Computed values

ReTiMoS<sub>6</sub> (P3m1) by MS-B86bl → net moment 0.1 μB/atom
FeCo<sub>2</sub>Mg<sub>4</sub> (I4/mmm) by PBEsol+SOC → net moment 0.5 μB/atom
Ba<sub>2</sub>CuNiO<sub>4</sub> (C2/m), (001) in-plane biaxial strain of -1% by r²SCAN → net moment 0.1 μB/atom
MnGa12 (Im-3) by PBEsol → net moment 0.0 μB/atom
L12 VPd<sub>3</sub>, (111) in-plane biaxial strain of +2.4%, no out-of-plane cell relaxation by SCAN+rVV10 (remark: not the ground state) → net moment 0.3 μB/atom
FeCo2Ga (Fm-3m), -0.75% uniaxial strain along [111] by PBEsol → net moment 1.2 μB/atom; vs measured: unstrained FeCo2Ga (Fm-3m): saturation moment per atom 1.26 μB
MnTe<sub>2</sub> (manganese ditelluride) (P-3m1) by HSE06 → net moment 1.0 μB/atom
NbTiFe (Imma) by revTPSS → net moment 0.3 μB/atom
InGaAlVAs<sub>4</sub> (Pm) by r2SCAN+rVV10 → net moment 0.2 μB/atom
Co2Ir2Ni (Cm) by r2SCAN+rVV10 → net moment 1.1 μB/atom
cubic Cu₄ErZn (F4̄3m) by PBEsol → net moment 0.4 μB/atom
Na<sub>2</sub>AuCoO<sub>4</sub> (Cm), (100) in-plane biaxial strain of -0.75% by HSE12s → net moment 0.0 μB/atom
CrMo<sub>2</sub>Pt<sub>6</sub>Zn<sub>3</sub> (Cmmm) by HSE06 (remark: not the ground state) → net moment 0.3 μB/atom
MoAgNi<sub>2</sub> (I-4m2), constrained to the MoRuNi<sub>2</sub> lattice by WC → net moment 0.0 μB/atom
FeCuN (P4/nmm), at 12 GPa by HSE06 → net moment 1.4 μB/atom
TaV2C3 (P-6m2) by WC → net moment 0.2 μB/atom
Ca2MnO3 (Immm) by PBEsol → net moment 0.5 μB/atom
TaCo<sub>2</sub>Al<sub>2</sub> (Fmmm) by HSE06 → net moment 0.7 μB/atom
Os<sub>2</sub>AlInO<sub>8</sub> (P-1) by PBEsol+SOC → net moment 0.1 μB/atom
CuPtF<sub>6</sub> (R-3), uniaxial [0001] strain of -1% by r²SCAN → net moment 0.1 μB/atom
MnPt<sub>2</sub>Ni<sub>9</sub> (P-3m1) by SOGGA11 → net moment 0.8 μB/atom
NaCrTiS<sub>4</sub> (Cm) by TPSSh → net moment 0.4 μB/atom
BaMnSO (P2<sub>1</sub>/m), (010) in-plane biaxial strain of +2%, no out-of-plane cell relaxation by AK13 → net moment 0.0 μB/atom
L12 CrPt<sub>3</sub> (Pm-3m) by HSE06 → net moment 0.8 μB/atom; vs measured: saturation moment per atom 0.63 μB (spontaneous magnetization)